Calculations on triclinic InYSiGeO7 (P1, No. 1) with TASK yield a calculated band gap E_g of 5.33 eV. With HSE06 hybrid DFT, we obtain for In4AlP5 (Imm2) a calculated band gap E_g of 1.80 eV. In experiments on Al0.2In0.8P (P63mc), the band gap is 1.8 eV (nanostructure, 300 K, broad cathodoluminescence peak assigned to the shell). With HSE06 hybrid DFT, we obtain for monoclinic CuKH2 (C2/m, No. 12) (uniaxial [001] strain of +3%) a calculated band gap E_g of 2.25 eV. Calculations on trigonal ordered La3CuSi0.5Ge0.5Se7 (P3, No. 143) (uniaxial [1-100] strain of -1.2%) with r²SCAN0 yield a calculated band gap E_g of 3.34 eV. With LDA (VWN), we obtain for YTaC2 (R-3m) a calculated band gap E_g of 0.00 eV. Calculations on trigonal ordered Ga2.5Al1.5N3As (P3m1, No. 156) with HSE06 hybrid DFT yield a calculated band gap E_g of 0.00 eV. With r2SCAN meta-GGA, we obtain for rhombohedral Zn2Hg2BeS5 (R3m, No. 160) a calculated band gap E_g of 1.12 eV. Calculations on trigonal GeSi2 (P-3m1, No. 164) (at 1 GPa) with GFN1-xTB (tight binding) yield a calculated band gap E_g of 0.42 eV. Calculations on tetragonal Cs2AsCl5 (I4mm, No. 107) with M06-SX yield a calculated band gap E_g of 4.45 eV. Calculations on tetragonal NiB (I41/amd, No. 141) with HSE06 hybrid DFT yield a calculated band gap E_g of 0.00 eV. As measured, NiB (Cmcm) has a band gap of 0 eV (metallic, no gap). With MN15, we obtain for Al5As2Sb3 (R3m) a calculated band gap E_g of 2.56 eV. With HSE06 hybrid DFT, we obtain for monoclinic OsCs2O2F4 (C2/m, No. 12) (uniaxial [001] strain of +1.2%) a calculated band gap E_g of 3.17 eV.